Volume, by material and method

K3ReO2(CN)4 (P-1). Measurements give 19.21 Å³/atom (diffraction) and 19.01 Å³/atom (diffraction). Calculations give 18.52 Å³/atom with r2SCAN+rVV10 and 19.15 Å³/atom with r²SCAN.

Lu(HSeO3)(SeO3)·2H2O (P212121). Measurements give 11.24 Å³/atom (293 K, diffraction). Calculations give 10.87 Å³/atom with r2SCAN+rVV10.

C6H8N2O2 (P21/c). Experiment gives 9.31 Å³/atom (293 K, diffraction) and 9.13 Å³/atom (100 K, diffraction). Calculations give 8.479 Å³/atom with rVV10, 8.499 Å³/atom with r2SCAN+D4 and 8.131 Å³/atom with CHGNet 0.3.0+D3(BJ) (machine-learned potential).

C18H10Cl2O2S2 (P-1). Measurements give 11.20 Å³/atom (130 K, diffraction). Calculations give 11.51 Å³/atom with HSE06+D3, 10.84 Å³/atom with r2SCAN+rVV10 and 11.15 Å³/atom with PET-MAD-S 1.6+D3(BJ) (machine-learned potential).

wurtzite-stannite Li2CdGeS4. In the lab it is 21.10 Å³/atom (296 K, diffraction). Calculations give 20.04 Å³/atom with DFT-LDA, 21.83 Å³/atom with GGA-PBE and 20.91 Å³/atom with GGA-PBEsol.

L12 Fe3Ga. Experiment gives 12.67 Å³/atom (diffraction) and 12.45 Å³/atom (diffraction). Calculations give 11.2 Å³/atom with DFT-LDA, 12.71 Å³/atom with HSE and 11.66 Å³/atom with GGA-PBEsol.

C5H5CdIN6O (P21/c). Experiment gives 14.42 Å³/atom (296 K, diffraction). Calculations give 14 Å³/atom with r2SCAN+rVV10.

BaAgSb (P63/mmc). Experiment gives 30.99 Å³/atom (diffraction). Calculations give 29.4 Å³/atom with DFT-LDA, 32.24 Å³/atom with GGA-PBE and 31.83 Å³/atom with r²SCAN.

orthorhombic perovskite LaCrO3. Measurements give 11.77 Å³/atom (diffraction), 11.71 Å³/atom (298 K, diffraction), 11.71 Å³/atom (diffraction) and 11.68 Å³/atom (11 K, diffraction). Calculations give 11.74 Å³/atom with r²SCAN, 11.69 Å³/atom with HSE and 11.91 Å³/atom with GGA-PBE.

NdZnB5O10 (P21/c). In the lab it is 9.18 Å³/atom (diffraction). Calculations give 9.18 Å³/atom with r²SCAN.

HgC3NH4Cl2 (P-1). Experiment gives 13.95 Å³/atom (100 K, diffraction). Calculations give 13.82 Å³/atom with rVV10, 13.8 Å³/atom with PET-MAD-S 1.6+D3(BJ) (machine-learned potential) and 13.89 Å³/atom with HSE06+D3(BJ).

Ba6Mn5O16 (Cmce). Measurements give 13.88 Å³/atom (diffraction). Calculations give 13.68 Å³/atom with r2SCAN+rVV10 and 13.99 Å³/atom with r2SCAN+U.

beta-Tm2Si2O7. In the lab it is 12.69 Å³/atom (293 K, diffraction). Calculations give 12.59 Å³/atom with HSE, 12.92 Å³/atom with GGA-PBE and 12.56 Å³/atom with r²SCAN.

K2EuWO4(PO4) (Ibca). Experiment gives 16.31 Å³/atom (293 K, diffraction). Calculations give 16.39 Å³/atom with r²SCAN.

In4Te3 (Pnnm). In the lab it is 31.62 Å³/atom (diffraction). Calculations give 30.07 Å³/atom with DFT-LDA, 33.76 Å³/atom with GGA-PBE and 31.1 Å³/atom with GGA-PBEsol.

B2 TbTl. In the lab it is 26.58 Å³/atom (diffraction). Calculations give 27.01 Å³/atom with r²SCAN and 26.64 Å³/atom with r2SCAN+rVV10.